With r²SCAN, we obtain for KMo2Br5F2 (space group C2) a net spin moment of 0.0 μ_B/atom. Calculations on orthorhombic Mn7 O9 Pb2 (space group Imm2) with r2SCAN+U yield a volumetric mass density of 5.70 g/cm^3 and an energy relative to competing phases of 30 meV per atom. With LDA, we obtain for tetragonal I1 O1 U1 (space group P4/nmm) (compare: mixture) a V0 (LDA) of 22.20 A^3/atom, a LDA formation energy of -2.000 eV/atom and a LDA max. site moment of 1.76 μB. Calculations on tetragonal Ga1 H4 Li1 (space group I41/amd) with Slack's formula on r2SCAN's elastic constants yield a lattice thermal conductivity estimated with the Slack equation at 300 K of 0.8 W/(m K). Calculations on TaICl3 (space group Immm) with r2SCAN+rVV10 yield a volumetric mass density of 4.92 g/cm^3 and a cohesive energy per atom of 4.10 eV/atom. With GW (G0W0 from r2SCAN), we obtain for cubic perovskite ThTaN3 (start: r²SCAN) a calculated bandgap of 0.7 eV. With r2SCAN+rVV10, we obtain for rhombohedral ordered HgTe0.5Se0.5 (space group R3m) a net spin moment of 0.0 μ_B/atom. Calculations on Se8IBr (space group P1) with optB86b-vdW yield an E_latt of 287.5 kJ mol⁻¹. With r2SCAN+U, we obtain for K2CoI4 (space group P21) a largest atom-resolved magnetic moment of 2.60 μB, a μ0M of 0.00 T and a lowest energy among non-FM spin configurations, referenced to FM of -1 meV per magnetic atom. Calculations on ReO3-type AlF3 with r²SCAN yield a volume per atom of 12 A^3/atom. Experimentally, AlF3 (R-3c) has a volume of 10.90 Å³/atom (diffraction). Calculations on orthorhombic Au1 Li3 O4 (space group Cmmm) with r²SCAN yield a volume per atom of 9 A^3/atom. Calculations on cubic H1 Mn2 Ni6 (space group Fm-3m) (transition: Curie) with r2SCAN linear response, mean field yield a linear-response mean-field estimate of the Curie point of 1643 K.